Simulation summary

r2SCAN+U gives Ba₂ZrMoO₆ (P4₂/mmc, #131) an atomic volume of 14.2 Å^3/atom. r2SCAN+rVV10 predicts that Na2P3 (Fmmm) has a calculated density of 2.15 g/cc, a decomposition energy (negative if stable) of 26 meV atom⁻¹ and an E_coh per atom of 3.00 eV per atom. DFT-PBE predicts that CsKSe (Pnma, #62) has an atomic volume of 40.0 Å^3/atom. DFT-r2SCAN gives Mn₂C (P3̄m1, #164) an E_form of 0.00 eV per atom. DFT-r2SCAN predicts that Zr₂NiRh₅B (I4mm, #107) has a shear elastic modulus of 99 GPa and a modulus of elasticity of 260 GPa. DFT-HSE06 gives GeNBr (Pca2₁, #29) an E_form of -0.35 eV per atom. DFT-r2SCAN predicts that layered perovskite Sr2RuO4 (I4/mmm) has an E_form of -2.35 eV per atom. DFT-PBE predicts that NaZrSiN₃ (Cmcm, #63) has an E_form of -0.88 eV per atom. DFT-PBE gives antimony trioxide (Sb₂O₃) (Pnma, #62) an E_form of -1.07 eV per atom. In the lab, Sb2O3 (phase not stated) shows a formation enthalpy of -690.2 kJ/mol (298 K). DFT-r2SCAN gives Th₃InN (Pm3̄m, #221) a shear elastic modulus of 46 GPa and a modulus of elasticity of 120 GPa. DFT-r2SCAN gives ScNiSi₂ (Cmcm, #63) an atomic volume of 14.7 Å^3/atom. r2SCAN+U+rVV10 gives potassium manganese chloride (KMnCl₃) (Pnma, #62) a calculated density of 2.73 g/cc and a decomposition energy (negative if stable) of 7 meV atom⁻¹. When KMnCl3 (tetragonal perovskite) is measured, the density is 2.67 g/cm³ (flotation in toluene). DFT-PBE gives NdFe2SiC (Cmcm) (no spin) an incompressibility of 163 GPa. DFT-r2SCAN predicts that LiCuW4O12 (Immm) has an atomic volume of 11.5 Å^3/atom. DFT-PBE predicts that Na₃Hg (Fm3̄m, #225) has an atomic volume of 29.1 Å^3/atom. DD-RSH-CAM with spin-orbit coupling predicts that Hg2P2Se6 (C2/c) has an offset of the lowest direct gap above the band gap calculated with DD-RSH-CAM of 0.00 eV. DFT-r2SCAN predicts that YbBeO₂ (I4̄2d, #122) has a calculated density of 8.56 g/cc, a decomposition energy (negative if stable) of 250 meV atom⁻¹ and an E_coh per atom of 5.70 eV per atom. DFT-r2SCAN gives tantalum pentoxide (Ta₂O₅) (Pmmm, #47) an atomic volume of 13.0 Å^3/atom. Experiment gives it a volume of 12.73 Å³/atom (diffraction). DFT-r2SCAN gives HfRe₂ (P6₃/mmc, #194) an E_form of -0.44 eV per atom. DFT-r2SCAN predicts that Mn2IrPtAl (Cmmm) has an E_form of -0.67 eV per atom. r2SCAN+rVV10 gives Li₄TiS₄ (C2, #5) a calculated density of 1.96 g/cc, a decomposition energy (negative if stable) of 81 meV atom⁻¹ and an E_coh per atom of 4.10 eV per atom. DFT-r2SCAN gives Li₇U₂N₆ (Cmmm, #65) a total magnetic moment per atom of 0.00 μB/atom. DFT-r2SCAN gives Lu₂HfO₅ (P1̄, #2) an atomic volume of 12.9 Å^3/atom. r2SCAN+rVV10 gives BaH2 (P4/nmm) an E_form of -0.64 eV per atom. As measured, BaH2 (Pnma) has a formation enthalpy of -177 kJ/mol (298 K). DFT-r2SCAN gives LiBi2FeS5 (P2/m) a calculated minimum direct energy gap of 1.24 eV. rev-vdW-DF2 predicts that silver tetrachloroaurate (AgAuCl₄) (I4/m, #87) has a total magnetic moment per atom of 0.00 μB/atom. DFT-PBE predicts that Ti₂Ta₇O₉ (P4/mmm, #123) has a total magnetic moment per atom of 0.00 μB/atom. r2SCAN+rVV10 gives thorium disulfide (ThS₂) (P6₃mc, #186) a calculated density of 5.73 g/cc, a decomposition energy (negative if stable) of 192 meV atom⁻¹ and an E_coh per atom of 6.31 eV per atom. In the lab, ThS2 (Pnma) shows a density of 7.3 g/cm³ (pycnometry) and a cohesive energy of 6.15 eV per atom (heats of formation). DFT-PBE predicts that pyrite iridium oxide has an incompressibility of 292 GPa. DFT-HSE06 gives digallium pentatelluride (Ga₂Te₅) (I4/m, #87) a calculated band gap of 1.64 eV. Experimentally, Ga2Te5 (I4/m) has a smallest direct gap of 1.36 eV (film, optical absorption corrected for scattering). DFT-HSE06 gives cesium auride (CsAu) (C2/c, #15) a calculated minimum direct energy gap of 1.63 eV. DFT-HSE06 gives ScAlN₂ (R3̄m, #166) an atomic volume of 9.8 Å^3/atom.